Computed values

As measured, MgCrO4 (Cmcm) has a volume of 11.78 Å³/atom (diffraction).
Q: What does MACE-MPA-0 (machine-learned potential) give for MgCrO4 (space group Cmcm)?
A: The mean atomic volume is 13 A^3/atom.

Task: estimate the PET-OMat-S (machine-learned potential) result for WMoSi4 (space group Pmmn).
Answer: mean atomic volume 14 A^3/atom

In experiments on RbAsO2 (Pbcm), the volume is 19.13 Å³/atom (diffraction).
Q: What does MACE-MPA-0+D3(BJ) (machine-learned potential) give for RbAsO2 (space group Pbcm)?
A: The mean atomic volume is 20 A^3/atom.

Q: What does SevenNet-l3i5+D3(BJ) (machine-learned potential) give for Ba3Sr2Ta2Nb2O15 (space group P3m1)?
A: The mean atomic volume is 14 A^3/atom.

When Ni3Sn (P63/mmc) is measured, the volume is 12.89 Å³/atom (diffraction).
Task: estimate the DFT-PBEsol result for hexagonal Ni3Sn.
Answer: mean atomic volume 12 A^3/atom

Q: What does DFT-PBE give for Ti2C (space group R-3m)?
A: The mean atomic volume is 13 A^3/atom.

Task: estimate the DFT-PBEsol result for Sr2ZrSnO6 (space group P4/m).
Answer: mean atomic volume 14 A^3/atom

Task: estimate the DFT-PBEsol result for Li2BiNbO6 (space group C2/m).
Answer: mean atomic volume 13 A^3/atom

When MoTe2 (P63/mmc) is measured, the volume is 24.96 Å³/atom (diffraction).
Task: estimate the DFT (LDA) result for 3R-MoTe2.
Answer: mean atomic volume 25 A^3/atom

Task: estimate the DFT (LDA) result for PbSiAsSb (space group R3m).
Answer: mean atomic volume 32 A^3/atom

Task: estimate the DFT-PBE result for Sn2Si5C (space group P-42m).
Answer: mean atomic volume 21 A^3/atom

Q: What does DFT-PBEsol give for Fe8PbSbAs2 (space group I4mm)?
A: The mean atomic volume is 14 A^3/atom.